Computed values

| Formula | Space group | Case | experimental value | Method | Remark | Result |
|---|---|---|---|---|---|---|
| Pd$_2$Ge | No. 194 | at p = 6 GPa | - | optB86b-vdW | - | average volume per atom 14.6 Å³ per atom |
| hexagonal diamond Si | No. 194 | (0001) in-plane biaxial strain of +3% | unstrained Si (4-layer polytype, P63/mmc): band gap = 1.2 eV (optical transmission) | HSE06 | - | computed band gap 0.95 eV |
| K4ZnP2 | R-3m | +4.5% shear strain between [0001] and [1-100] | - | SCAN | doubtful | m$_h$* (harmonic average over directions) 2.695 mₑ |
| In$_3$GaTeSe$_3$ | No. 156 | (0001) in-plane biaxial strain of -1.2% | - | PBE+D3(BJ) | - | lattice strain perpendicular to the (0001) planes 0.707 % |